DFT results

Q: What does HSE06 give for the (001) scheelite-type erbium orthovanadate surface (film thickness 8.3 Å)?
A: The ionization potential is 8.36 eV.

Q: What does HSE06 give for M'-yttrium tantalate (#13)?
A: The calculated widest gap near the Fermi level is 5.763 eV and the calculated gap between filled and empty levels is 5.763 eV.
Experimentally, it has an optical gap of 5.1 eV (at an unstated temperature, from absorption and luminescence, on a powder).